Task: estimate the PBE+D3(BJ) result for a bismuth dopant on a tellurium site in Ga4TeSeS2 [P3m1] (substitution level 1/4).
Answer: ΔE_sub 1.0 eV

Task: estimate the DFT (PBE) result for HfNbTi2O8 [Cmm2] (remark: doubtful).
Answer: density of states within about 0.4 eV of the Fermi energy 0.331 states/eV per atom and spin polarization near the Fermi level 49.06 %

Q: What does GFN1-xTB (tight binding) give for luzonite-type InGa3P4 [P-43m]?
A: The compression modulus is 72 GPa.

Q: What does SevenNet-l3i5 (machine-learned potential) give for a neutral Ga vacancy (site 1 of 2) in ScGaN2 [Imma] (32-atom cell, from the pure elements)?
A: The formation energy is 3.9 eV.

Task: estimate the DFT-LDA result for the (11-20) face of YScAlN3 [P3m1] (4.8 Å thin film).
Answer: calculated Eg (direct) 0.593 eV

Task: estimate the PET-MAD-S 1.6+D3(BJ) (machine-learned potential) result for Y4Ga3AlN8 [Pm].
Answer: cell volume per atom 15 Å^3/atom

Task: estimate the HSE06@PBE result for caesium hexachloroplatinate [Fm-3m].
Answer: calculated bandgap 3.4 eV
As measured, Cs2PtCl6 (Fm-3m) has an optical gap of 2.16 eV (powder).

Task: estimate the r2SCAN meta-GGA result for a chlorine dopant on a sulfur site (site 1 of 2) in Cd3SSe2 [Cm] (substitution level 1/6).
Answer: ΔE_sub 0.7 eV